Computed values

| Compound | Symmetry | System | Method | Remark | Result | expt. |
|---|---|---|---|---|---|---|
| rhombohedral Lu₂Mn₃Fe intermetallic | R3̄m, rhombohedral | - | SevenNet-0 (machine-learned potential) | - | mean atomic volume 15.0 Å^3/atom | - |
| rhombohedral Ga₄BAs₅ | R3m, rhombohedral | +1% uniaxial strain along [11-20] | MACE-MPA-0 (machine-learned potential) | without LO-TO splitting | highest-frequency Γ mode without LO–TO splitting 428 1/cm | - |
| tetragonal Be₂SnSiAs₄ | I4̄, tetragonal | - | PET-OMat-S (machine-learned potential) | - | incompressibility 67 GPa | - |
| BeMgCd2Te4 | P-42m | - | SevenNet-l3i5 (machine-learned potential) | - | transverse wave speed cT in a polycrystalline solid 1.727 km/s; Debye temperature from elastic wave velocities 181.0 K | - |
| CdGePBi | I212121 | - | optB88-vdW | - | heat of formation 0.09 eV/atom | - |
| InTe | R-3m | - | HSE06+D3(BJ) | - | calculated band-gap energy 0.92 eV | InTe (I4/mcm): band gap = 0.22 eV (polycrystal, optical absorption) |
| monoclinic LiVS₃ (lithium vanadium sulfide) | Cm, monoclinic | - | r²SCAN | - | directionally averaged hole effective mass (harmonic mean) 1.710 m₀ | - |
| cubic FeTaF₆ (iron tantalum fluoride) | Fm3̄m, cubic | +2% uniaxial strain along [001] | CHGNet 0.3.0 (machine-learned potential) | without LO-TO splitting | highest-frequency Γ mode without LO–TO splitting 494 1/cm | - |
| triclinic Li₂ScTlS₂Se₂ | P1, triclinic | - | HSE06 | - | mean bond length at the Sc site for 4-fold coordination 2.510 Å | - |
| rhombohedral Cs₂AuI (cesium gold iodide) | R3̄m, rhombohedral | - | SevenNet-0 (machine-learned potential) | without LO-TO splitting | highest-frequency Γ mode without LO–TO splitting 52 1/cm | - |
| rhombohedral Li₂AgBiBr₆ (lithium silver bismuth bromide) | R3, rhombohedral | - | r²SCAN | - | directionally averaged hole effective mass (harmonic mean) 1.443 m₀ | - |
| orthorhombic ZrMoNiSi₃ (zirconium molybdenum nickel silicide) | Amm2, orthorhombic | - | HSE06 | - | DOS within ~0.2 eV of EF 0.285 states/eV per atom; G_VRH 80.10 GPa; Hill Young's modulus EH 206.3 GPa; νH 0.288; speed of sound (longitudinal, polycrystalline) 6.598 km/s; transverse wave speed cT in a polycrystalline solid 3.603 km/s | - |
| tetragonal Rb₅AuI₄ (rubidium gold iodide) | I4/mmm, tetragonal | - | PBEsol | - | directionally averaged hole effective mass (harmonic mean) 1.894 m₀; G_VRH 5.22 GPa; Hill Young's modulus EH 13.53 GPa; elastic constant C11 17.84 GPa; elastic constant C12 12.39 GPa | - |
| MgSc2GeO6 | P-3m1 | -0.8% biaxial strain in the (0001) plane | r²SCAN | - | mean atomic volume 11.9 Å^3/atom | - |
| monoclinic In₃GaAsSb₃ | Pm, monoclinic | - | LDA | - | heat of formation -0.09 eV/atom | - |
| orthorhombic MgHgTe₂ (magnesium mercury telluride) | Pmn2₁, orthorhombic | - | LDA | without LO-TO splitting | highest-frequency Γ mode without LO–TO splitting 267 1/cm | - |